Computed values

1. Ba2CuTeO6 (space group C2/m): revPBE+D3 (remark: without LO-TO splitting) highest optical phonon frequency at Γ 647 cm^-1
2. C15 GdFe2 (space group Fd-3m): PET-OMATPES (a learned potential that was trained on r2SCAN), at its own relaxed structure and not DFT's atomic volume 16.7 Å3/atom
3. IrSi3 (space group P63mc, No. 186): PBE0 length of lattice vector a 4.716 Å, lattice parameter c 6.314 Å [observed: a = 4.35, c = 6.63 Å (hexagonal)]
4. zircon-type LuPO4 (space group I41/amd): HSEsol second-order elastic constant C33 410 GPa, second-order elastic constant C44 87.4 GPa, second-order elastic constant C66 23.2 GPa [observed: C33 382 GPa (Brillouin scattering), C44 84.6 GPa (Brillouin scattering), C66 21.7 GPa (Brillouin scattering)]
5. CuAs2O4 (space group P42/mbc): PBE0 calculated band gap 4.20 eV
6. tetragonal CsAuI3 perovskite (space group I4/mmm): revTPSS length of lattice vector a 8.295 Å, lattice parameter c 12.212 Å [observed: a = 8.284, c = 12.092 Å (297 K, diffraction)]
7. vacancy-ordered double perovskite Rb2TeBr6 (space group Fm-3m, No. 225): optB86b-vdW atomic volume 34.3 Å3/atom
8. Mn2Al3Si3O11(OH)3 (space group P21/m, No. 11): PBE+D3 (remark: D3 may have made this false) calculated band gap 2.54 eV
9. chalcopyrite CuAlTe2: r2SCAN+rVV10, corrected for spin-orbit coupling formation energy -0.39 eV atom⁻¹
10. Co4Nb2O9 (space group P-3c1, No. 165): r2SCAN0 calculated lowest direct bandgap 4.68 eV
11. NiTa2O6 (space group P42/mnm): r2SCAN+D3 atomic volume 11.2 Å3/atom [observed: volume 11.33 Å³/atom (diffraction)]
12. B2 MgAg: optB86b-vdW G_iso 29.9 GPa, effective isotropic Young modulus Y 78.5 GPa, Poisson's ratio of a randomly oriented polycrystal 0.312, second-order elastic constant C11 87.4 GPa, second-order elastic constant C12 60.8 GPa, second-order elastic constant C13 60.8 GPa [observed: C11 85 GPa, C12 56.4 GPa (at 300 K, by ultrasonic pulse-echo, on a single crystal)]